rhombohedral Rb3Au3As2 [R-3m, No. 166]; r2SCAN; total magnetic moment per atom: 0.00 μB/atom
hexagonal CsCrF4 [P-62m, No. 189]; r²SCAN+U+rVV10; mass density: 4.31 g cm⁻³; energy above the convex hull of competing phases: -26 meV per atom
orthorhombic Ag2BaTiS4 [Fddd, No. 70]; PBE; average volume per atom: 24.1 Å³ per atom
tetragonal SrLaRuO4 [I4mm, No. 107], double counting: following, kelvin: 600; PBEsol+DMFT at 600 K; relative DMFT spectral weight of the magnetic ions at the poorer gap edge (taken as 0 for no gap or a gap set by a wide band): 0.0 %
triclinic RbAlW2O8 [P-1, No. 2]; PBE0; total magnetic moment per atom: 0.00 μB/atom
orthorhombic CrTiOCl7 [Imm2, No. 44]; PBE; mass density: 1.47 g cm⁻³; energy above the convex hull of competing phases: 0 meV per atom; cohesive energy Ec: 3.65 eV atom⁻¹
tetragonal Li2FeSiO4 [P4/nmm, No. 129]; r²SCAN+U; mass density: 2.99 g cm⁻³
monoclinic Fe3InTe3 [C2/m, No. 12]; r2SCAN; maximum on-site magnetic moment: 2.95 μB; saturation magnetisation μ_0M_s: 0.00 T; Fermi-level spin polarization magnitude: 0.0 %; energy by which FM order is favored over the best competing order: -50 meV per magnetic atom
cubic KSnBr3 [P213, No. 198]; r2SCAN; average volume per atom: 39.9 Å³ per atom
LaCo2As2 [I4/mmm]; r2SCAN; theoretical Eg: 0.00 eV
triclinic La(SO4)I [P-1, No. 2], start: HSE06; GW (G0W0 from HSE06); theoretical Eg: 5.34 eV
cubic NiO [Fm-3m, No. 225]; r²SCAN+rVV10; bulk modulus B0: 224 GPa [experiment: bulk modulus 170.4 GPa (rhombohedrally distorted rock salt, single crystal, single-crystal x-ray diffraction under pressure)]
orthorhombic NIO3 [Pnma, No. 62]; r²SCAN+rVV10; mass density: 3.64 g cm⁻³; energy above the convex hull of competing phases: 73 meV per atom; cohesive energy Ec: 3.13 eV atom⁻¹
monoclinic K4IrO4 [C2/m, No. 12]; r2SCAN; total magnetic moment per atom: 0.00 μB/atom
trigonal Ag2PdCl6 [P-31m, No. 162]; HSE06; theoretical Eg: 1.00 eV
monoclinic CrNiRh [C2/c, No. 15]; r2SCAN; average volume per atom: 12.4 Å³ per atom